First-principles data

| formula | symmetry | system | theory | remark | result | expt. |
|---|---|---|---|---|---|---|
| FeLa$_{2}$BiO$_{6}$ | R$\bar{3}$ | - | r2SCAN | - | unit cell dimension a 6.005 Å; c 13.92 Å; density 7.319 g cm⁻³; average nearest-neighbor distance ⟨d$_{NN}$⟩ 2.133 Å; minimum first-shell distance around O 2.035 Å; maximum first-shell bond length around oxygen 2.035 Å | - |
| ZrTi$_{3}$Si$_{8}$ | Amm2 | - | LDA | - | density of states N(E) averaged over approximately E$_{F}$ ± 0.4 eV 0.300 states/eV per atom | - |
| Ta2VC3 | I4/mmm | -0.75% biaxial strain in the (001) plane | r2SCAN | - | density of states N(E) averaged over approximately E$_{F}$ ± 0.2 eV 0.368 states/eV per atom; total energy per atom referenced to zero strain 3.092 meV/atom; average in-plane stress (σ$_{xx}$ + σ$_{yy}$)/2 (tensile > 0) -6.365 GPa | - |
| Al2PAs | P3m1 | +2.4% biaxial strain in the (0001) plane | HSE06@PBE | - | calculated minimum direct band gap 2.217 eV | - |
| B2 ruthenium aluminide | Pm$\bar{3}$m | - | SCAN | - | volume 13 Å^3/atom | volume 13.39 Å³/atom (diffraction) |
| GaB$_{3}$N$_{3}$P | Pmm2 | - | revPBE+D3(BJ) | doubtful | hole effective mass (harmonic mean over directions) 0.667 m₀ | - |
| hexagonal cadmium selenide | - | (0001) biaxial strain, ε = -0.75% | PBE | - | volume 29 Å^3/atom | unstrained CdSe (P63mc): volume 28.05 Å³/atom (diffraction) |
| Ca2HfMnO6 | Fm-3m | - | PBE+U | - | magnetization M 0.0 Bohr magnetons per atom | - |